Calculated properties

| crystal | space group | case | measured | theory | remark | result |
|---|---|---|---|---|---|---|
| SnPb4Se3Te2 | I4mm | +2% biaxial strain parallel to (001) | - | PET-OMAD-S (machine-learned potential) | - | volume 31.3 Å³/atom |
| MnFeNi4Ga2 | P4/mmm | +1% uniaxial strain along [001] | - | PBEsol | - | density of states within about 0.2 eV of the Fermi level 0.714 states/eV per atom; spin polarisation near the Fermi level -47.74 %; largest spin moment on one atom 3.173 μB; energy relative to the unstrained cell 0.201 meV/atom; uniaxial stress, positive in tension 0.824 GPa |
| Pd2Rh2SbAs | P4mm | -1% axial strain in the [110] direction | - | r²SCAN+SOC | - | calculated band gap 0.00 eV |
| Bi2OS2 | P4/nmm | - | a = 3.961, c = 13.808 Å (powder XRD) | HSE06+D3 | - | lattice constant a 3.930 Å; lattice constant c 13.97 Å; density 7.669 g/cm³; mean distance to the nearest neighbour 2.488 Å; shortest distance from S to its first shell of neighbours 2.490 Å; longest distance from S to its first shell of neighbours 2.804 Å |
| Zr2N2O | I4/mmm | +3% biaxial strain parallel to (100) | - | GW (G0W0 from HSE06) | - | calculated smallest direct gap 3.299 eV |
| Rh2MnIn | P4/mmm | - | - | PET-OMat-S (machine-learned potential) | - | bulk modulus 153 GPa |
| WRu3 | Imm2 | -4.5% uniaxial strain along [001] | - | PBEsol | - | calculated band gap 0.00 eV |
| yttrium copper germanide Y3Cu4Ge4 | Immm | - | - | HISS | - | volume 17.6 Å³/atom |
| aluminium | Pa-3 | - | Al (Fm-3m): volume 16.41 Å³/atom (diffraction) | r²SCAN | - | volume 16.5 Å³/atom |
| WCrIr6 intermetallic | P4/mmm | - | - | r²SCAN | - | formation energy -0.30 eV/atom |
| Mg3Hg2Se5 | I-4m2 | +1.5% biaxial strain in the (001) plane, other dimensions held | - | DD-r²SCANH | - | calculated band gap 1.53 eV |
| Mg2Y3 intermetallic | P4/mmm | under 6 GPa pressure | - | HSE06 | - | density of states within about 0.2 eV of the Fermi level 0.803 states/eV per atom |
| Pt6AgAuZn4 intermetallic | I4/mmm | - | - | PET-OMat-S (machine-learned potential) | - | volume 15.3 Å³/atom |
| lead tin zinc selenide PbSnZnSe3 | I4mm | - | - | BEEF-vdW | - | density of states within about 0.2 eV of the Fermi level 0.133 states/eV per atom |
| ZrCu4Zn intermetallic | F-43m | - | - | PBEsol | without LO-TO splitting | highest zone-center phonon frequency 352 cm-1 |
| GaSrSiH | P3m1 | -1.2% biaxial strain parallel to (10-10) | - | PBEsol | - | lowest optical phonon at the zone centre (negative if imaginary) 134.2 cm⁻¹ |
| Fe6BP2 | P-62m | spin-unpolarized | - | PBEsol | - | density of states within about 0.2 eV of the Fermi level 1.351 states/eV per atom; energy relative to the ferromagnetic start 136.1 meV per Fe atom |
| TlAsP2O6 | P21 | - | - | PBEsol | - | hole mass (harmonic mean over directions) 2.621 m_e |
| H6InGaN2F6 | Cm | +2% biaxial strain in the (001) plane, other dimensions held | - | HSE06@PBE | - | calculated band gap 6.70 eV |
| dichromium trisulfide | R-3c | - | - | PBEsol | - | volume 15.4 Å³/atom |
| SnPb5S3Te3 | P3m1 | - | - | B3LYP | - | calculated smallest direct gap 1.180 eV |
| rubidium lanthanum yttrium telluride Rb2LaYTe4 | P2/m | - | - | vdW-DF-cx | - | calculated band gap 1.35 eV |
| Ag2AlGaS4 | I-42m | - | - | r²SCAN | - | formation energy -0.74 eV/atom |
| nickel chromium tin oxide NiCr2SnO6 | R3 | +0.75% biaxial strain parallel to (11-20) | - | r²SCAN | - | largest spin moment on one atom 2.909 μB; energy relative to the unstrained cell 1.090 meV/atom; mean in-plane stress, positive in tension 2.542 GPa |